| formula | space group | system | theory | remark | result | measured |
|---|---|---|---|---|---|---|
| Fe₂GaIr | F4̄3m | j: 1.1, double counting: fixed, bands: r2scan, kelvin: 600 | r2SCAN+DMFT at 600 K with J = 1.1 eV and a fixed double counting, paramagnetic, with an assumed rate for phonons | - | paramagnet's resistivity at 600 K by DMFT 162 μΩ cm; paramagnet's Seebeck coefficient at 600 K by DMFT 2 μV/K | - |
| AuSb(110) surface | Fm3̄m | - | r2SCAN | - | surface energy 0.60 J/m² | - |
| Pt₈Ti(110) surface | I4/mmm | - | r2SCAN | - | surface energy 1.90 J/m² | - |
| NbRhSi | Pnma | - | r2SCAN | - | density 8.47 g/cm³; energy above competing phases -151 meV/atom; cohesive energy 6.43 eV/atom; states at Fermi level 0.19 per eV per atom | - |
| rocksalt scandium mononitride | - | - | r2SCAN with the gap of HSE06, with independent particles | - | film's extinction coefficient k at 248 nm 1.05; film's refractive index n at 248 nm 2.64 | - |
| ZnAs (zinc monoarsenide) | Pbca | - | r2SCAN | - | shear modulus 44 GPa; Young's modulus 111 GPa | - |
| CdCu₂GeS₃Te | Cm | - | HSE06 with spin-orbit coupling | - | calculated band gap 1.15 eV | - |
| AlNi₆W | P4/mmm | - | r2SCAN | - | bulk modulus 231 GPa | - |
| CdZn2Te3 | Cc | - | r2SCAN | - | lattice thermal conductivity in its best direction at 300 K by the Boltzmann equation in r2SCAN 6.31 W/(m K) | - |
| MnGa₂O₄ (manganese gallate) | Fd3̄m | - | r2SCAN+U | - | free path beyond which half of the heat is carried at 300 K by the Boltzmann equation in r2SCAN+U 109.6 nm; share of the heat-carrying phonons' scattering that is by four-phonon collisions at 300 K by the Boltzmann equation in r2SCAN+U 3.7 % | - |
| ordered In₀.₅Al₀.₅Sb | P4̄m2 | - | Boltzmann equation in r2SCAN+rVV10 | - | share of the lattice thermal conductivity that is tunnelling between modes at 300 K by the Boltzmann equation in r2SCAN 0.28 %; ratio of the best direction's lattice thermal conductivity to the worst's at 300 K by the Boltzmann equation in r2SCAN 1.26; lattice thermal conductivity in its worst direction at 300 K by the Boltzmann equation in r2SCAN 13.75 W/(m K); mean width of the phonons, as a share of their frequency, in r2SCAN with dispersion forces at 300 K 0.6 %; mean lattice thermal conductivity at 300 K by the Boltzmann equation in r2SCAN 16.18 W/(m K) | - |
| ScTe (scandium monotelluride) | P6₃/mmc | - | r2SCAN | - | width of the hyperbolic range of photon energy 0.00 eV; chroma C* 19; lightness L* 54; redness a* 19; yellowness b* 2; least plasma energy over polarisations 1.84 eV | - |
| Mg₃V₂O₈ (magnesium orthovanadate) | Cmce | - | DD-r2SCANH | - | calculated band gap 6.30 eV | optical gap = 3.85 eV (fundamental absorption boundary, optical absorption) |
| magnesium scandium selenide spinel(100) surface | - | different surface termination | r2SCAN+rVV10 | may be polar | surface energy 0.84 J/m² | - |
| BaIn | Cmcm | - | r2SCAN | - | product of λ and the phonons' mean square energy in r2SCAN, with any correction for spin-orbit coupling 22 meV²; logarithmic mean energy of the phonons that couple in r2SCAN, with any correction for spin-orbit coupling 7.9 meV; depairing current density without defects 0.00 MA/cm² | - |
| MgInBr3 | Pnma | - | r2SCAN+rVV10 | - | volume 28.1 Å³ per atom | volume = 28.69 Å³/atom (diffraction) |
| FeMnSi₂ | P2₁ | - | r2SCAN, quasi-harmonic to first order | - | mean linear thermal expansion at 300 K by r2SCAN 10.8 10⁻⁶/K; mean linear thermal expansion from 300 to 1000 K by r2SCAN 12.13 10⁻⁶/K; mean Grüneisen parameter at 300 K by r2SCAN 1.83; thermal pressure coefficient at 300 K by r2SCAN 5.83 MPa/K | - |
| AcAg₂Mg₉ | I4₁/amd | - | r2SCAN, with independent particles | - | film's extinction coefficient k at 365 nm 3.18; film's refractive index n at 365 nm 0.79 | - |
| tetragonal perovskite O₃SnTi | P4mm | - | Boltzmann equation in r2SCAN | - | mean width of the phonons, as a share of their frequency, at 300 K by the Boltzmann equation in r2SCAN 10.90 % | - |
| VW₇ | R3̄m | - | the Boltzmann equation for a metal (on r2SCAN's electron-phonon coupling, with PBEsol's spin-orbit correction) | - | mean free path of electrons at 300 K in r2SCAN, with any correction for spin-orbit coupling 21.8 nm; phonon-limited resistivity at 300 K in r2SCAN, with any correction for spin-orbit coupling 6.36 μΩ cm; resistivity at 300 K of a square wire 8 nm wide in r2SCAN, with any correction for spin-orbit coupling 13.7 μΩ cm; Drude lifetime of the electrons at 300 K in r2SCAN, with any correction for spin-orbit coupling 22.3 fs; ratio of the highest to the lowest resistivity by direction 1.03; phonon-limited resistivity at 300 K along the best direction 6.24 μΩ cm | - |
| CuZn3InS5 | P1 | - | r2SCAN | - | volume 20.2 Å³ per atom | - |
| AgIn₅La | P4/mmm | - | phonons alone in r2SCAN, at 300 K | - | mean free path of electrons at 300 K in r2SCAN 6.7 nm | - |
| Mg2ZnTe3 | Imm2 | carriers: holes, per-atom: 0.1 | r2SCAN | - | superconducting temperature with 0.1 holes per atom in r2SCAN 0.4 K; superconducting temperature by anisotropic theory with 0.1 holes per atom in r2SCAN 0.5 K; electron-phonon coupling λ with 0.1 holes per atom in r2SCAN 0.47; logarithmic mean energy of the phonons that couple with 0.1 holes per atom in r2SCAN 5.9 meV | - |
| Mg2HgS3 | Cmc21 | - | r2SCAN | - | shear modulus 19 GPa; Young's modulus 50 GPa | - |